DFT results

Within PBEsol, Ca5AsP7 (space group Cm) is found to have a m_h* (harmonic average over directions) of 0.563 m_0, an isotropic shear modulus μ (Hill approximation) of 39.04 GPa, a Hill-averaged Young's modulus of 95.03 GPa, a highest phonon frequency at q = 0 for the cell used in the calculation of 461.8 cm^-1, a formation energy referenced to the C2/m phases of Ca5P8 and Ca5As8 of -2.553 meV/atom and a ν_VRH of 0.217. Within r2SCAN+D3(BJ)+SOC, Rb3FrBr4 (space group Cmmm) is found to have a ΔH_f of -2.13 eV per atom. Within PBEsol, SnYLaSe (space group R3m) (remark: without LO-TO splitting) is found to have an ω_max(Γ) of 174 cm^-1. Within AM05, PtCo2Mn9 (space group P-3m1) is found to have a computed E_gap of 0.00 eV. AlNaO2 (space group P63/mmc) was studied in SCAN, where its m_e* equals 0.40 m_0. Within r²SCAN, Hf2Ge (space group I4/mcm) (-2% (001) biaxial strain) is found to have an ε_⊥ (normal to the (001) plane) of 1.094 %. Cs3Na3As2 (space group R-3m) was studied in r2SCAN+SOC, where its ΔH_f equals -0.46 eV per atom. Within optPBE-vdW, CrRbF6 (space group R-3) (-3.6% (0001) biaxial strain) is found to have a lowest zone-center optical phonon frequency (negative if imaginary) of 80.85 cm^-1. Within PBEsol+U, CuK4CsO2S (space group P4/mmm) (remark: doubtful) is found to have a m_h* (harmonic average over directions) of 2.731 m_0. InGa2AlO6 (space group R-3) (at 5 GPa) was studied in r²SCAN, where its V/N equals 10.2 Å3/atom. ordered Mg0.5Zn0.5O (space group C2/c) was studied in HSE06+BSE, where its refractive index at 589 nm including excitonic effects equals 2.011. SnY2La (space group P4/mmm) was studied in PBEsol, where its compression modulus equals 41 GPa. Within HSE12+SOC, CdTl4Sb4Se (space group R3m) (remark: doubtful: the k-points may have missed a band edge, or a crossing of bands) is found to have a computed smallest valence-to-conduction band gap at the same k-point of 0.327 eV. Within revTPSS, Mg6SnPbNF (space group F-43m) is found to have a V/N of 17.7 Å3/atom. Within WC, CdLi2I4 (space group C2/m) is found to have a V/N of 32.8 Å3/atom. Within PBEsol, ordered Hf2Nb2Al0.5In0.5 (space group Cmmm) is found to have a ΔH_f of -0.14 eV per atom. Within LDA+SOC, Ni2Rh3 (space group C2/m) is found to have a DOS within ~0.2 eV of E_F of 1.629 states/eV per atom. Within PBEsol, ordered In0.4Al0.6As0.6P0.4 (space group R3m) is found to have a computed E_gap of 1.29 eV. Within optB88-vdW, gamma-TiCu (space group P4/nmm) (-3% biaxial strain in the (110) plane) is found to have a DOS within ~0.2 eV of E_F of 0.585 states/eV per atom, an average band velocity magnitude at E_F of 3.944 10⁵ m/s, a strain energy of 23.03 meV/atom and an avg. in-plane stress (+ = tension) of -9.118 GPa. Within optPBE-vdW, C2HgN2S2 (space group C2/m) (at 1.5 GPa) is found to have a lowest zone-center optical phonon frequency (negative if imaginary) of 33.43 cm^-1. In experiments on unstrained CdGeP2 (I-42d), the band gap is 1.8 eV. chalcopyrite CdGeP2 (space group I-42d) (-0.5% [001] uniaxial strain) was studied in LDA, where its computed smallest valence-to-conduction band gap at the same k-point equals 0.607 eV. Within PET-OMAD-S (machine-learned potential), TaSnZrSe4Te2 (space group Cm) is found to have a Θ_D (elastic) of 167.8 K. ordered Ta0.5Nb0.5PtPd4 (space group C2/m) was studied in PET-OMat-S (machine-learned potential) (remark: without LO-TO splitting), where its ω_max(Γ) equals 205 cm^-1. ordered AgBr0.5Cl0.5 (space group Cmmm) (at the lattice parameters of Na2BrCl) was studied in r²SCAN, where its computed E_gap equals 1.78 eV. GaAg2BTe3Se (space group P1) was studied in optB88-vdW (remark: doubtful: it includes the strain energy of another functional's geometry), where its ΔH_f equals -0.05 eV per atom. Within PET-MAD-S 1.6 (machine-learned potential), Ag2Hf (space group P6/mmm) (remark: without LO-TO splitting) is found to have an ω_max(Γ) of 184 cm^-1. Within r²SCAN, MgY2ZrN4 (space group I-42m) is found to have a m_e* of 0.85 m_0. Within PET-OMat-S (machine-learned potential), W5V3 (space group Im-3m) (+0.75% (110) biaxial strain) is found to have a strain energy of 1.744 meV/atom and an avg. in-plane stress (+ = tension) of 2.423 GPa. Within PET-OMAD-S (machine-learned potential), ZnInZr2 (space group P4/mmm) is found to have a lowest zone-center optical phonon frequency (negative if imaginary) of 100.2 cm^-1. GaHg3Sr (space group I4mm) was studied in optB88-vdW, where its DOS within ~0.2 eV of E_F equals 0.445 states/eV per atom. Within PBEsol, ordered LiIn0.5Ga0.5Se2 (space group I-4) (+3% [001] uniaxial strain) is found to have a static ε_r of 9.0. TaPd2 (space group Cmcm) was studied in r²SCAN (remark: doubtful), where its DOS within ~0.4 eV of E_F equals 0.469 states/eV per atom, its isotropic shear modulus μ (Hill approximation) equals 65.90 GPa, its Hill-averaged Young's modulus equals 180.1 GPa, its highest phonon frequency at q = 0 for the cell used in the calculation equals 220.4 cm^-1, its ν_VRH equals 0.367 and its polycrystalline longitudinal sound velocity equals 4.763 km s⁻¹.